First-principles data

PET-OMAD-S (machine-learned potential) run on MgCdSi2P4 [I-4] finished: Hill-averaged shear modulus GH = 29.06 GPa, E_VRH = 77.53 GPa, highest zone-center phonon frequency of the computed cell = 474.0 cm^-1, mixing energy relative to MgSiP2 and CdSiP2 in the I-42d structure = -1.235 meV atom⁻¹, Poisson's ratio (Voigt–Reuss–Hill average) = 0.334, longitudinal wave speed cL in a polycrystal = 6.073 km/s
r2SCAN run on cubic antiperovskite PbSr3O, (110)-plane biaxial strain: +2% finished: crystal density = 5.666 g/cm³, mean nearest-neighbour distance = 2.812 Å, minimum distance from Pb to its nearest neighbors = 3.626 Å, longest Pb bond length in the first coordination shell = 3.727 Å, strain along the (110) plane normal = -0.766 %
PBEsol run on ordered In0.4Ga0.6As0.8Sb0.2 [R3m, no. 160], (0001)-plane biaxial strain: +2% finished: calculated bandgap = 0.00 eV
r2SCAN run on Zn5BeSSe5 [Pm, no. 6] finished: lattice parameter along the a axis = 6.778 Å, cell parameter along the b axis = 3.917 Å, lattice constant c = 9.603 Å, crystal density = 4.968 g/cm³, mean nearest-neighbour distance = 2.347 Å, angle between the a and c axes of the conventional cell = 90.22 deg
r2SCAN run on PbBeSSe [R3m, no. 160] finished: calculated bandgap = 1.36 eV
r2SCAN run on In3BN2P2 [P-4m2, no. 115], +1.5% biaxial (001) strain at constant perpendicular cell length finished: softest optical mode frequency at q = 0 (negative if unstable) = 74.99 cm^-1
PBEsol run on CrV3B8 [P6/mmm, no. 191] finished: bulk elastic modulus = 289 GPa
PBEsol run on NiGdAs [P63/mmc, no. 194], using the LaNiAs cell parameters finished: net magnetic moment μ = 2.37 μ_B/atom
GAM run on PtSrO3 [Cmcm, no. 63] finished: bulk elastic modulus = 130 GPa
LAK run on IrBa2O4 [I4/mmm, no. 139], under +2.4% shear between [100] and [001] finished: calculated bandgap = 0.00 eV; vs expt.: IrBa2O4 (I4/mmm): band gap = 0.11 eV (film, 295 K, optical absorption edge)
sX-LDA run on Rh2O3(II)-type In2O3, uniaxial strain ε = -0.75% along [010] finished: calculated minimum vertical band gap = 2.318 eV; vs expt.: unstrained In2O3 (bixbyite, Ia-3): optical gap = 3.71 eV
r²SCAN+rVV10 run on ZnNiLu2Si2 [Pmm2, no. 25] finished: V/N = 17.3 Å³ per atom